DFT results

## hexagonal BiBr₃ (space group P6₃22), (0001) in-plane biaxial strain of -3%
GLLB-SC results
calculated band gap: 3.2 eV

## trigonal Mg₂S₃SeZn₂ (space group P3m1)
HSE06@PBE results
calculated band gap: 2.8 eV

## orthorhombic CdF₆RbV (space group Imma)
DFT (r2SCAN) results
highest spin magnetic moment among all atomic sites: 1.850 μ_B

## GeSi7 (space group Pmm2), +3% shear strain between [100] and [010]
DFT-LDA results
E(ε) − E(0): 2.781 meV atom⁻¹
shearing stress: 1.499 GPa

## CsCl-type RuSi (space group Pm-3m)
DFT (PBE) results
lattice parameter a: 2.935 Å
density: 8.479 g/cm^3
mean NN distance: 2.542 Å
observed: a = 2.9 Å (α, CsCl type), density = 8.5 g/cm³ (β, B2)

## trigonal Al₂GaSb₃ (space group P3m1)
DFT (PBEsol) results
density: 4.683 g/cm^3
mean NN distance: 2.654 Å
lattice parameter a: 4.341 Å
lattice parameter c: 10.62 Å
avg. NN distance at the Sb site (4 neighbors): 2.658 Å

## HfTaNb2C4 (space group P-6m2), -1.5% uniaxial strain along [0001]
DFT (PBE) results
lattice parameter a: 3.753 Å
lattice parameter c: 8.821 Å
density: 9.157 g/cm^3
mean NN distance: 2.167 Å
distance from tantalum to the closest atom in its first coordination shell: 2.167 Å
longest Ta bond length in the first coordination shell: 2.180 Å

## trigonal AgCl₂Cu (space group P3m1), (0001) in-plane biaxial strain of +3.6%
AM05 results
V/N: 23 Å³/atom

## trigonal CoCu₂Ni (space group P3m1)
DFT-LDA results
magnetization M: 0.5 μB per atom

## Sn3Si2GeO12 (space group P2), at 2.5 GPa
DFT (PBE) results
remark: without LO-TO splitting
ω_max(Γ): 988 cm⁻¹

## ZrO2 (space group P42/nmc)
DFT-LDA results
calculated minimum direct energy gap: 4.072 eV
observed: ZrO2 (tetragonal, P42/nmc): smallest direct gap = 5.87 eV (film, nanostructure, 5 nm layers in Al2O3 nanolaminate, Al2O3 absorption subtracted, optical transmission and reflection)

## hexagonal Al₂SSe (space group P6̄m2)
PBE+D3(BJ) results
remark: without LO-TO splitting
ω_max(Γ): 484 cm⁻¹

## tetragonal IrMn₆N₂Ni (space group P4/mmm)
DFT (PBEsol) results
V/N: 10 Å³/atom

## trigonal Al₃As₂Sb (space group P3m1)
DFT (r2SCAN) results
V/N: 25 Å³/atom

## trigonal CoNiSe₂ (space group P3̄m1), (0001) in-plane biaxial strain of -1%
PET-OMat-S (machine-learned potential) results
V/N: 15 Å³/atom

## ZrWC2 (space group P4/mmm)
DFT-LDA results
lowest zone-centre optic mode frequency (negative when imaginary): 169.4 cm⁻¹

## orthorhombic As₂GaIn₂Sb (space group Imm2)
PET-MAD-S 1.6 (machine-learned potential) results
V/N: 29 Å³/atom

## rhombohedral Mn₅O₈Sb (space group R3̄m)
PBE+U results
magnetization M: 0.3 μB per atom

## hexagonal LiNbO₂ (space group P6₃/mmc)
DFT (PBEsol) results
remark: doubtful
electron effective mass: 1.68 m_e

## WC-type NNb (space group P6̄m2), +1% [0001] uniaxial strain
DFT (r2SCAN) results
lowest zone-centre optic mode frequency (negative when imaginary): 513.4 cm⁻¹

## InAl2PAs2 (space group Imm2), -1.2% biaxial strain in the (010) plane
DFT (PBE) results
remark: without LO-TO splitting
ω_max(Γ): 419 cm⁻¹

## PtSi5C5Sn (space group P3m1), +2.4% uniaxial strain along [1-100], other dimensions held
DFT (PBE) results
DOS within ~0.4 eV of EF: 0.120 states/eV per atom

## monoclinic CoNi₃Sn₄ (space group P2/m)
MACE-MPA-0 (machine-learned potential) results
polycrystalline shear modulus in the Voigt-Reuss-Hill approximation: 42.62 GPa
polycrystalline Young's modulus (Hill): 113.1 GPa
Poisson's ratio (Hill): 0.327
vL (polycrystal): 4.437 km s⁻¹
isotropic aggregate VS: 2.251 km s⁻¹
elastic Debye temperature θD: 289.2 K

## monoclinic Br₃Ge₂I₃K₂ (space group Cm)
HSE06@PBE results
calculated band gap: 0.9 eV

## CuPt-ordered AlInP₂ (space group R3m)
PET-OMat-S (machine-learned potential) results
remark: without LO-TO splitting
ω_max(Γ): 409 cm⁻¹

## gamma-HMnO₂ (space group P2₁/c), at 4 GPa
WC results
highest spin magnetic moment among all atomic sites: 3.395 μ_B

## monoclinic Al₆CoCu₄Ru (space group P2/m)
DFT (PBEsol) results
lattice parameter a: 4.897 Å
b lattice parameter: 4.702 Å
lattice parameter c: 7.057 Å
density: 5.891 g/cm^3
mean NN distance: 2.472 Å
lattice parameter β (conventional cell): 91.90 °

## cubic GeNi₂Zn (space group Fm3̄m)
PET-OMat-S (machine-learned potential) results
remark: without LO-TO splitting
ω_max(Γ): 208 cm⁻¹

## cubic GeHf (space group Fm3̄m)
DFT (PBE) results
formation energy per atom: -0.6 eV per atom

## monoclinic Ge₂MgN₄Pb (space group Cm)
revTPSS results
calculated minimum direct energy gap: 1.390 eV

## Ga4PAs3 (space group Amm2)
DFT (r2SCAN) results
calculated band gap: 1.2 eV
observed: Ga4PAs3 (alloy, F-43m): band gap = 1.72 eV (film, photoluminescence)

## orthorhombic KO₄VY (space group Pbcm)
PBE+U results
formation energy per atom: -3.0 eV per atom